Within MACE-MPA-0 (machine-learned potential), Al is found to have a volume per atom of 16 A^3/atom. In the lab, it shows a volume of 16.41 Å³/atom (diffraction). Within GGA-PBE, Fe2Pd3Pt2 (I4/mmm, tetragonal) is found to have a volume per atom of 15 A^3/atom. Within GGA-PBE, Zr2Ti2VN5 (R-3m) (-1.6% biaxial strain in the (0001) plane) is found to have a volume per atom of 10 A^3/atom. Within MACE-MPA-0 (machine-learned potential), MoN2Zr (P-6m2, hexagonal) is found to have a Hill shear modulus of 120.1 GPa, an E_Hill of 319.8 GPa, an elastic tensor component C11 of 471.7 GPa, an elastic tensor component C12 of 215.8 GPa, an elastic tensor component C13 of 222.2 GPa and an elastic tensor component C33 of 601.9 GPa. Cu3Au-type Pt3Zn was studied in AM05 (remark: doubtful: it includes the strain energy of another functional's geometry), where its heat of formation equals -0.4 eV/atom. ordered Hf0.5Zr0.5Si0.75Ge0.25 (Pm, monoclinic) (ε_biax = +2.4% in the (001) plane, all other strains zero) was studied in PET-MAD-S 1.6 (machine-learned potential), where its E(ε) − E(0) equals 19.09 meV per atom and its ⟨σ_∥⟩ (tension positive) equals 6.856 GPa. C8Si7Zr (Pm, monoclinic) was studied in GFN1-xTB (tight binding), where its calculated E_g equals 1.2 eV. AuInO (P4/mmm, tetragonal) was studied in GGA-PBEsol (remark: without LO-TO splitting), where its highest phonon wavenumber at q = 0 (without LO–TO splitting) equals 282 cm⁻¹. CuO4Zn3 (P3m1, trigonal) was studied in GGA-PBEsol, where its net spin moment equals 0.0 μB/atom. Within GGA-PBEsol, AgRu2Ti (P4/mmm, tetragonal) is found to have a density of electronic states g(E) within roughly 0.2 eV on either side of the Fermi level of 1.161 states/eV per atom and an average v_F of 3.080 10⁵ m/s. siderite (CFeO3) (+1.5% strain applied along the [1-100] axis) was studied in PET-OMat-S (machine-learned potential), where its E(ε) − E(0) equals 1.096 meV per atom and its σ (uniaxial, tension positive) equals 2.241 GPa. Within r²SCAN, HfZr5N6 (Cm) (remark: doubtful: it includes the strain energy of another functional's geometry) is found to have a heat of formation of -1.9 eV/atom. Within Stillinger-Weber (force field), hexagonal diamond Si (P6_3/mmc, hexagonal) is found to have an elastic tensor component C44 of 43.81 GPa, a polycrystalline Poisson's ratio ν (Hill average) of 0.296, a Vickers hardness (empirical model) of 7.242 GPa, an aggregate compressional wave velocity V_P of 8.427 km s⁻¹, a transverse elastic wave velocity in the polycrystal of 4.538 km s⁻¹ and a Debye characteristic temperature from elastic data of 555.4 K. Experimentally, Si (Fd-3m) has a Poisson's ratio of 0.27 (single crystal, in (100) plane), a longitudinal speed of sound of 8.47 km/s, a transverse speed of sound of 5.84 km/s (approximate, anisotropic) and a Debye temperature of 645 K (single crystal, 280 K). Experimentally, Si (cubic, Fd-3m) has a Knoop hardness of 11.28 GPa (298 K). Within SevenNet-0 (machine-learned potential), CSi4 (Cm, monoclinic) is found to have a heat of formation of 0.2 eV/atom. Within HSE06@PBE, a freestanding sheet of Br6GeZn is found to have a calculated E_g^dir of 2.619 eV. Within r²SCAN, a sheet of Sb2SeTe2 (+4.8% biaxial strain in its plane) is found to have an electron effective mass m* of 0.10 m_e.